DFT-PBEsol run on BN (P6_3/mmc, No. 194) finished: density = 3.853 g/cm^3, average nearest-neighbour interatomic distance = 1.749 angstrom, a = 2.484 angstrom, cell parameter along the c axis = 4.004 angstrom, minimum distance from B to any other atom = 1.749 angstrom [measured: BN (cubic, zincblende, F-43m): density 3.48 g/cm³ (theoretical density)]
PET-OMat-S (machine-learned potential) run on PdNi2Co2 (R-3m, No. 166) finished: bulk modulus K = 176 GPa
SevenNet-0 (machine-learned potential) run on NbTaLi2P2I2 (P-6m2, No. 187) (remark: without LO-TO splitting) finished: highest-frequency Γ mode without LO–TO splitting = 428 cm^-1
PET-OMAD-S (machine-learned potential) run on zinc-blende GaP (F-43m), +2% biaxial strain in the (110) plane, other dimensions held finished: lowest zone-center optical phonon frequency (negative if imaginary) = 326.2 cm^-1
AM05 run on Cu2PI (R-3m, No. 166) (remark: doubtful: it includes the strain energy of another functional's geometry) finished: E_form = 0.17 eV/atom
DFT-PBE run on NbTiLaLiO6 (F-43m, No. 216) (remark: doubtful: it includes the strain energy of another functional's geometry) finished: E_form = -2.86 eV/atom
DFT-r2SCAN run on TiVSi (F-43m, No. 216) finished: net magnetic moment μ = 1.42 μB/atom
DFT-r2SCAN run on WNbTaC3 (P3m1, No. 156), -2.25% uniaxial strain along [0001] finished: average volume per atom = 10.8 Å3/atom
PBE+D3(BJ) run on P (Cmce, No. 64) finished: average volume per atom = 17.6 Å3/atom [measured: volume 19.03 Å³/atom (293 K, diffraction)]
SevenNet-0 (machine-learned potential) run on Sb2Se2Te, two-dimensional structure, -3% biaxial strain in its plane finished: energy difference ΔE with respect to the unstrained lattice = 9.208 meV/atom, mean in-plane 2D stress (positive = tensile) = -1.662 N/m
DFT-PBE run on GaTe, sheet, +6% uniaxial strain in its plane, at right angles to a shortest lattice vector, other dimensions held finished: harmonic average of the effective mass of holes over crystal directions = 1.286 m₀, energy difference ΔE with respect to the unstrained lattice = 20.47 meV/atom, uniaxial stress (tension positive) = 2.863 N/m
MACE-MPA-0 (machine-learned potential) run on Zr2NbN3 (C2/c) finished: E_form = -1.49 eV/atom
DFT-PBE run on VZr2CN2 (P-3m1, No. 164), on the lattice of Ti2VCN2 (remark: doubtful) finished: average nearest-neighbour interatomic distance = 2.093 angstrom, average Zr-site bond length (6 nearest neighbors) = 2.170 angstrom
DFT-HSE06 run on GaIn2P3 (P3m1, No. 156) finished: calculated lowest direct bandgap = 1.459 eV
LDA (VWN) run on Ti2MnFe (P4/mmm), +2.25% biaxial strain in the (001) plane, other dimensions held finished: density of electronic states g(E) within roughly 0.2 eV on either side of the Fermi level = 0.764 states/eV per atom, average electron speed at the Fermi level = 3.325 10⁵ m/s, spin polarisation of the electronic states near the Fermi level = -28.49 %, largest atomic spin magnetic moment = 0.562 Bohr magnetons
DFT-PBE run on NiHfGe2Si2 (C2, No. 5) finished: density of electronic states g(E) within roughly 0.2 eV on either side of the Fermi level = 0.511 states/eV per atom